Calculated properties

| Compound | Space group | Case | Method | Remark | Result | experiment |
|---|---|---|---|---|---|---|
| Ga5NP4 | I-4 | - | PBEsol | - | elastic constant C13 71.74 GPa; elastic constant C33 151.8 GPa; elastic constant C44 76.02 GPa; Poisson's ratio (Hill average) 0.250; Vickers hardness (empirical estimate) 8.879 GPa; longitudinal speed of sound in a polycrystal 6.268 km/s | - |
| BaGa₂H₆ | R3m | - | rVV10 | - | lowest optical phonon at the zone centre (negative if imaginary) -324.9 cm⁻¹ | - |
| SrAg₆F₈ | R3̄ | - | LDA | - | calculated smallest direct gap 0.663 eV | - |
| Sc2Ni3Pt | R-3m | - | SevenNet-l3i5 (machine-learned potential) | - | bulk modulus 152 GPa | - |
| 27R-carborundum | R3m | uniaxially strained by +1% along [0001] | r2SCAN | - | mean transverse strain -0.075 % | - |
| NiAu₂CuSn₂ | Immm | uniaxially strained by +0.75% along [001] | PBEsol | - | density of states within about 0.2 eV of the Fermi level 0.426 states/eV per atom; energy relative to the unstrained cell 0.354 meV/atom; uniaxial stress, positive in tension 0.909 GPa | - |
| Pb₂SnSSe₂ | P3̄m1 | - | BEEF-vdW | - | bulk modulus 46 GPa | - |
| BeCu₂ | I4/mmm | - | SCAN+rVV10 | - | density of states within about 0.2 eV of the Fermi level 0.247 states/eV per atom; Drude plasma energy (mean over directions) 8.861 eV; Drude plasma energy (in the basal plane) 9.226 eV; Drude plasma energy (along c) 8.082 eV; resistivity times mean free path, ρλ (mean over directions) 7.024 10⁻¹⁶ Ω m²; resistivity times mean free path, ρλ (in the basal plane) 6.465 10⁻¹⁶ Ω m² | - |
| Au₂InSn₂Sb | P4̄m2 | - | r2SCAN | - | density of states within about 0.4 eV of the Fermi level 0.397 states/eV per atom | - |
| W | Pm-3n | - | EAM (force field) | - | volume 15.2 Å³/atom | volume = 16.42 Å³/atom (diffraction) |
| ordered BaSe₀.₈Te₀.₂ | Immm | using the Pb₅Se₄Te cell parameters | PBEsol | - | calculated smallest direct gap 1.030 eV | - |
| Cu₂ZnBr₄ | I4̄2m | - | vdW-DF-cx | - | hole mass (harmonic mean over directions) 0.999 m_e; shear modulus (Hill average) 8.51 GPa; Young's modulus (Hill average) 22.97 GPa; elastic constant C11 33.05 GPa; elastic constant C12 21.17 GPa | - |
| La3SeS2 | P-3m1 | - | r2SCAN | - | resistivity from phonons at 300 K (in the basal plane) 25.71 μΩ cm; resistivity from phonons at 300 K (along c) 24.57 μΩ cm; electron-phonon coupling constant λ 0.427; electrons' mean free path at 300 K 5.932 nm | - |
| Na₂Ga₂OSe₃ | C2 | uniaxially strained by -1% along [010] | PET-OMat-S (machine-learned potential) | - | volume 23.2 Å³/atom | - |
| RbBrF₂ | P6₃/mmc | +2% equibiaxial strain in (0001) | AM05 | without LO-TO splitting | top optical phonon 507 cm-1 | - |
| ordered LaP₀.₅Sb₀.₅ | R3̄m | - | r2SCAN | - | lattice constant a 4.447 Å; lattice constant c 22.02 Å; density 5.686 g/cm³; mean distance to the nearest neighbour 3.116 Å; mean distance from P to its 6 nearest neighbours 3.073 Å | - |
| Sc₂YN₃ | P3̄m1 | - | r2SCAN | - | shear modulus (Hill average) 147.3 GPa; Young's modulus (Hill average) 352.8 GPa; elastic constant C11 389.9 GPa; elastic constant C12 99.62 GPa; elastic constant C13 90.66 GPa | - |
| Ca4AuCu | I422 | - | r²SCAN+SOC | - | density of states within about 0.2 eV of the Fermi level 0.677 states/eV per atom | - |
| lithium azide | R3̄m | - | PBEsol+D3(BJ) | - | volume 10.5 Å³/atom | - |
| LuNiSiN | P4/nmm | - | r2SCAN | - | density 8.824 g/cm³; mean distance to the nearest neighbour 1.991 Å; lattice constant a 3.568 Å; lattice constant c 8.152 Å; mean distance from the Lu site to its 5 nearest neighbours 2.474 Å | - |
| AsSeCl | P3m1 | - | r²SCAN+D3(BJ) | - | hole mass (harmonic mean over directions) 0.843 m_e | - |
| NbW2RuC4 | Cmm2 | - | PET-OMat-S (machine-learned potential) | - | shear modulus (Hill average) 202.2 GPa; Young's modulus (Hill average) 504.2 GPa; Poisson's ratio (Hill average) 0.247; longitudinal speed of sound in a polycrystal 7.101 km/s; transverse speed of sound in a polycrystal 4.116 km/s; elastic Debye temperature 619.0 K | - |
| Ba3Sn2O7 | Cmmm | - | r²SCAN+D3(BJ) | - | hole mass (harmonic mean over directions) 1.294 m_e | - |
| RbNa2NbO4 | I-42m | - | PBEsol | - | bulk modulus 40 GPa | - |
| ZrTaHf₂ | Fm3̄m | - | MACE-MPA-0 (machine-learned potential) | - | volume 21.4 Å³/atom | - |
| CuAgAl₂C₂O₂Cl₈ | P1 | uniaxially strained by +1.5% along [010] | r²SCAN+D3(BJ) | - | longest distance from O to its first shell of neighbours 1.131 Å; mean transverse strain -0.369 % | - |
| MgGa₂GeN₄ | I4̄ | - | DD-r²SCANH | - | calculated band gap 3.73 eV | - |
| Au₂ZnGa₂ | P3̄m1 | - | PBEsol | - | volume 17.6 Å³/atom | - |
| Mg2ZnBe3As3H3 | R3 | - | PBEsol | doubtful: the cell and its end members may not have kept one structure | energy of mixing from MgBeAsH and ZnBeAsH in the P3m1 structure 10.43 meV/atom | - |
| Pb₃Sn₂S₃Se₂ | R3m | - | HSE06 | - | volume 26.8 Å³/atom | - |
| HfVC | Fmmm | - | PBEsol | - | lowest optical phonon at the zone centre (negative if imaginary) 78.51 cm⁻¹; electron-phonon coupling constant λ 0.625; electrons' mean free path at 300 K 2.950 nm | - |
| KY₂NbO₆ | R3 | - | r²SCAN+D3(BJ) | doubtful: it includes the strain energy of another functional's geometry | energy of formation -3.29 eV/atom | - |